Calculated properties

WC gives Hf2ZrNb3N6 (space group P3m1) (+1% biaxial strain in the (0001) plane) an average DOS within approximately ±0.4 eV of the Fermi level of 0.381 states/eV per atom.
SevenNet-0 (machine-learned potential) gives the zirconium tin selenide ZrSnSe4 (space group I-4, #82) (+1.5% isotropic strain within the (110) plane) an E(ε) − E(0) of 0.665 meV/atom and a mean biaxial stress (tension positive) of 0.216 GPa.
DFT-r2SCAN gives intermetallic Ag2InSn (space group Cmmm, #65) (+2% biaxial strain in (010), no Poisson relaxation) a Fermi-surface average of v_F of 11.64 10⁵ m/s, an E(ε) − E(0) of 7.390 meV/atom and a mean biaxial stress (tension positive) of 2.737 GPa.
DFT-HSE06 predicts that the hafnium zirconium selenide Hf2ZrSe6 (space group P-3m1, #164) has a computed lowest direct bandgap of 1.742 eV.
CHGNet 0.3.0 (machine-learned potential) predicts that Sr2CaHf3O9 (space group P4/mmm) (at 4.5 GPa) has an average volume per atom of 14 A^3/atom.
DFT-HSE06 gives ordered Sn0.1Ge0.1Si0.8 (space group R3m, #160) (+0.75% isotropic strain within the (0001) plane) (remark: doubtful: the step to a band edge, which was taken from another method's bands, may not hold here) a computed energy gap of 0.7 eV.
DFT-PBEsol predicts that the lead titanium manganese oxide Pb2TiMnO6 (space group P4/mmm, #123) has a density of 8.773 g/cc, a mean nearest-neighbor separation of 2.070 Å, an a of 3.884 Å, a lattice constant c of 7.694 Å and an average nearest-neighbor distance at the 12-coordinate Pb site of 2.738 Å.
DFT-PBEsol gives AlB2-type ScB2 (remark: without LO-TO splitting) a highest optical phonon frequency at Γ of 773 cm-1.
DFT-PBEsol predicts that HfZr3C3N (space group R3m) has a formation energy of -1.2 eV/atom.
PET-MAD-S 1.6 (machine-learned potential) predicts that cubic Laves phase YAl2 (-1% isotropic strain within the (001) plane) has an E(ε) − E(0) of 2.334 meV/atom and a mean biaxial stress (tension positive) of -1.850 GPa.
DFT-HSE06 predicts that the hafnium molybdenum sulfide HfMoS3 (space group P21/m, #11) has a computed energy gap of 0.0 eV.
DFT-PBEsol gives ordered AgInI0.5Cl0.5Br (space group P4mm, #99) a formation energy of -0.6 eV/atom.
revPBE gives the indium gallium selenide In2GaSe3 (space group P-3m1, #164) an average DOS within approximately ±0.2 eV of the Fermi level of 0.406 states/eV per atom.
DFT-r2SCAN gives ordered CsPbBr1.5I1.5 (space group Pmmm, #47) (at a pressure of 0.5 GPa) a direction-averaged hole mass m_h (harmonic mean) of 0.147 m_0.
DFT (LDA) gives the indium oxide In2O (space group Pn-3m, #224) an average DOS within approximately ±0.2 eV of the Fermi level of 0.576 states/eV per atom.
optB88-vdW predicts that ordered CdBiS2I0.5Br0.5 (space group Cm, #8) (+1.2% isotropic strain within the (001) plane) has a direction-averaged hole mass m_h (harmonic mean) of 1.302 m_0.
PBE+D3(BJ) predicts that CdI2-type PtSe2 has an average volume per atom of 20 A^3/atom. In the lab, it shows a volume of 20.18 Å³/atom (diffraction).
DFT-HSE06 predicts that the yttrium scandium indium nitride YSc4InN6 (space group Cm, #8) (-4.5% uniaxial deformation along [010]) has a computed lowest direct bandgap of 1.567 eV.
DFT (LDA) gives ordered Sn0.5Si0.25Ge0.25O2 (space group Pm, #6) a computed lowest direct bandgap of 1.140 eV.
DFT (LDA) gives Mo2Se3Te (space group P3m1) (-1% uniaxial strain along [11-20]) an E(ε) − E(0) of 1.136 meV/atom and a σ (uniaxial, tension positive) of -1.760 GPa.
DFT-r2SCAN predicts that TeSe3 (space group P4/mmm) (+1.6% uniaxial strain along [001], other dimensions held) has a mean nearest-neighbor separation of 2.893 Å, a shortest center-to-vertex distance in the Se coordination polyhedron of 2.893 Å and a maximum first-shell Se–neighbour separation r_max of 3.018 Å.
DFT-PBEsol predicts that ordered Mo0.5W0.5O3 (space group P4mm, #99) (uniaxially strained by +3% along [100], zero transverse strain) has an E(ε) − E(0) of 11.54 meV/atom and a σ (uniaxial, tension positive) of 9.104 GPa.
SCAN gives intermetallic TiPd2Zn (space group P4/mmm, #123) (+3% isotropic strain within the (001) plane) an average DOS within approximately ±0.2 eV of the Fermi level of 0.731 states/eV per atom and a Fermi-surface average of v_F of 3.481 10⁵ m/s.
LAK predicts that intermetallic LaNiAl2 (space group Cmmm, #65) (remark: doubtful: it includes the strain energy of another functional's geometry) has a formation energy of -0.5 eV/atom.
LAK gives ordered Hf0.4Zr0.2Ti0.4N (space group Imm2, #44) (+1.6% isotropic strain within the (100) plane) a computed energy gap of 0.0 eV.
DFT-PBE gives ordered Ta0.5Nb0.5N (space group C2/m, #12) (-1.6% uniaxial deformation along [100]) an average volume per atom of 11 A^3/atom.
DFT-PBE predicts that cubic antiperovskite Sr3NP has a computed energy gap of 0.5 eV.
DFT (LDA) gives InTlSe2 (space group I4/mcm) (+1.5% biaxial strain in the (001) plane) an a of 7.672 Å, a lattice constant c of 6.861 Å, a density of 7.849 g/cc, a mean nearest-neighbor separation of 2.854 Å, a shortest center-to-vertex distance in the In coordination polyhedron of 3.266 Å and a maximum first-shell In–neighbour separation r_max of 3.836 Å. Experiment gives unstrained InTlSe2 (I4/mcm) a = 8.075 Å. Experiment gives unstrained InTlSe2 (tetragonal, I4/mcm) a density of 7.18 g/cm³ (single crystal, 293 K).
DFT (LDA) gives ZnCr2O4 (space group I41/amd) (+2.25% biaxial strain in the (001) plane, other dimensions held) a net magnetization of 0.0 μB/atom.
WC predicts that Ti2RuFeO6 (space group R3) has a formation energy of -2.3 eV/atom.
DFT-HSE06 predicts that Mn2P2O7 (space group P21/c, #14) (-1.6% isotropic strain within the (001) plane) (remark: not the ground state) has a computed energy gap of 4.6 eV.
PET-OMAD-S (machine-learned potential) predicts that intermetallic AuAg2Bi2 (space group Cmce, #64) (+2.4% isotropic strain within the (100) plane) has an average volume per atom of 23 A^3/atom.